crystal  symmetry  functional  magnetic moment [μB per atom]  experimental value
monoclinic perovskite bismuth manganite  C2/c  rev-vdW-DF2  0.80  saturation moment per atom = 0.72 μB (monoclinic distorted perovskite, ceramic, 5 K, magnetometry)